Computed values

| crystal | symmetry | method | elastic stiffness constant C33 [GPa] | elastic stiffness constant C44 [GPa] | elastic stiffness constant C66 [GPa] | observed |
|---|---|---|---|---|---|---|
| Cs₂W₃O₉(TeO₃) | P6₃, hexagonal | vdW-DF3-opt2 | 54.9 | 22.4 | 50.8 | - |
| C14 TiCr2 | P63/mmc | r2SCAN+rVV10 | 314 | 59.5 | 94.1 | - |
| NaBrO₃ | P2₁3, cubic | hybrid DFT (HSE06) | 51.2 | 16.1 | 16.1 | C44 = 15.1 GPa (298 K, ultrasonic pulse superposition) |
| Ni₃Si | Pm-3m, cubic | optB86b-vdW | 322 | 135 | 135 | - |
| Cr₂O₃ | R-3c, rhombohedral | DFT (r2SCAN) | 358 | 157 | 107 | C33 = 362 GPa (single crystal), C44 = 159 GPa (single crystal) |
| orthorhombic EuMnO₃ | - | r2SCAN+U | 286 | 96.3 | 105 | - |
| Al2SiO4(OH)2 | Pnma | optB88-vdW | 269 | 108 | 95.9 | - |
| pyrite-type PtSb₂ | - | MS2 | 245 | 54.1 | 54.1 | C44 = 59 GPa (pyrite, single crystal, 298 K, ultrasonic pulse-echo) |
| defect stannite HgIn₂Te₄ | - | r2SCAN0 | 39.8 | 19.4 | 27.0 | C33 = 44.7 GPa (defect stannite, single crystal, 77 K or room temperature, ultrasonic pulse superposition), C44 = 21.4 GPa (defect stannite, single crystal, 77 K or room temperature, ultrasonic pulse superposition), C66 = 24.1 GPa (defect stannite, single crystal, ultrasonic pulse superposition) |
| CaTiSiO5 | C2/c | vdW-DF3-opt2 | 244 | 49.1 | 63.3 | - |
| ilmenite FeTiO₃ | R-3, rhombohedral | HSEsol | 268 | 56.9 | 77.8 | - |
| L12 NbRh₃ | - | HSEsol | 498 | 218 | 218 | - |
| beta-GaS | P6₃/mmc, hexagonal | r2SCAN+D3 | 37.0 | 9.7 | 45.8 | C33 = 36 GPa, C44 = 8.1 GPa (β, single crystal, Brillouin scattering), C66 = 44.3 GPa (Brillouin scattering by Polian et al.) |
| CaB₆ | Pm-3m, cubic | revTPSS | 441 | 40.8 | 40.8 | - |
| MnWO4 | P2/c | DFT (r2SCAN) | 277 | 66.1 | 37.1 | - |
| rock-salt SnTe | - | r2SCAN+D4 | 133 | 18.3 | 18.3 | C44 = 11.72 GPa (298 K) |
| PrAlO3 | R-3c | DFT (r2SCAN) | 434 | 130 | 120 | - |
| eitelite Na₂Mg(CO₃)₂ | - | DFT (r2SCAN) | 108 | 25.3 | 68.4 | - |
| Be2SiO4 | R-3 | DFT (PBEsol) | 380 | 83.0 | 89.2 | C33 = 391 GPa (phenacite, single crystal, 298 K), C44 = 91.4 GPa |
| rutile FeF₂ | P4₂/mnm, tetragonal | vdW-DF3-opt2 | 171 | 33.6 | 75.4 | C33 = 173.2 GPa (298 K) |
| LiF | Fm-3m | optB88-vdW | 127 | 63.5 | 63.5 | C44 = 63.64 GPa (NaCl type, single crystal, 298 K) |
| Tl | P63/mmc | r2SCANh | 60.9 | 9.1 | 5.9 | C33 = 52.8 GPa (hexagonal, single crystal, 298 K, adiabatic), C44 = 7.2 GPa (α-Tl, hcp), C66 = 2.7 GPa (hexagonal, single crystal, 298 K) |
| rock-salt ZrC | - | optB88-vdW | 468 | 153 | 153 | C44 = 160 GPa (rock salt (B1)) |
| filled skutterudite PrFe₄P₁₂ | - | r2SCAN+D4 | 356 | 127 | 127 | - |
| β-Ga₂O₃ | - | rev-vdW-DF2 | 313 | 48.9 | 89.8 | - |
| hcp Zn | P63/mmc | DFT (r2SCAN) | 56.3 | 37.5 | 78.1 | C33 = 61 GPa (single crystal, 298 K, adiabatic), C44 = 38.8 GPa (hcp, 295 K), C66 = 63 GPa (single crystal) |
| cubic BaZrO3 | Pm-3m | r2SCAN+D3 | 328 | 91.9 | 91.9 | - |
| wolframite-type InNbO₄ | - | PBE+D3 | 269 | 65.2 | 52.9 | - |
| zircon-type ZrSiO₄ | - | BEEF-vdW | 435 | 100 | 47.7 | C33 = 489.6 GPa (zircon), C44 = 113.3 GPa (zircon), C66 = 48.3 GPa (zircon, single crystal, 298 K, nonmetamict) |
| BiCuOSe | P4/nmm, tetragonal | DFT (r2SCAN) | 106 | 25.7 | 44.0 | - |
| cubic Hf₃N₄ | I-43d, cubic | B3LYP | 292 | 55.6 | 55.6 | - |
| chalcopyrite CuInSe2 | I-42d | HSE06+D3 | 85.9 | 33.8 | 33.2 | - |